Computed values

When trigonal Si2CGe (P3m1) is calculated with DFT (LDA), the atomic volume is 14.9 Å³/atom.

We ran DFT-PBEsol on Pd4GeSi3 (R3) and found that its volumetric mass density is 8.410 g/cm3, its ⟨dNN⟩ is 2.547 Å, its length of lattice vector a is 6.795 Å, its length of lattice vector c is 8.630 Å and its mean bond length between the Pd site and its 13 nearest neighbours is 2.792 Å.

We ran DFT (LDA) on tetragonal barium selenide BaSe3 (P-421m) (under uniaxial strain of +3% in the [100] direction, other dimensions fixed) and found that its calculated band-gap energy is 0.75 eV. When unstrained BaSe3 (P-421m) is measured, the band gap is 1.6 eV (powder, optical absorption edge).

We ran DFT (r2SCAN) on ScY2AlO6 (R3) (remark: doubtful) and found that its electron band mass is 1.75 m_e.